Calculated properties

1. Ta3Rh [Pm-3n, cubic]: r2SCAN cell volume per atom 17 A^3/atom
2. Ta2W [I4/mmm, tetragonal]: r2SCAN cell volume per atom 17 A^3/atom
3. SrAgF4 [I4/mcm, tetragonal]: HSE06 cell volume per atom 16 A^3/atom
4. ordered Al0.5In0.25Ga0.25As0.25Sb0.75 [Amm2, orthorhombic]: vdW-DF2 cell volume per atom 33 A^3/atom
5. Sr2ZrTiO6 [C2/m]: SevenNet-0 (machine-learned potential) cell volume per atom 13 A^3/atom
6. Sr6Te5Se [C2/m]: r²SCAN+D3(BJ)-ATM cell volume per atom 36 A^3/atom
7. Ta3NbV4Al4 [Pmm2]: r2SCAN cell volume per atom 15 A^3/atom
8. WAlS4 [C2/m]: PBEsol cell volume per atom 18 A^3/atom
9. LaPdSi [I4_1md, tetragonal]: r2SCAN cell volume per atom 22 A^3/atom
10. ReB2 [R-3m, rhombohedral], biaxial ε_∥ = -0.8%, (10-10) plane: r2SCAN cell volume per atom 9 A^3/atom [measured: unstrained ReB2 (P63/mmc): volume = 9.08 Å³/atom (diffraction)]
11. β-Cu2HgI4 [I-42m]: MACE-MPA-0+D3(BJ) (machine-learned potential) cell volume per atom 32 A^3/atom [measured: volume = 32.45 Å³/atom (diffraction)]
12. RbAu3Si [R3m, rhombohedral], biaxial ε_∥ = +1%, (11-20) plane: HSE06 cell volume per atom 24 A^3/atom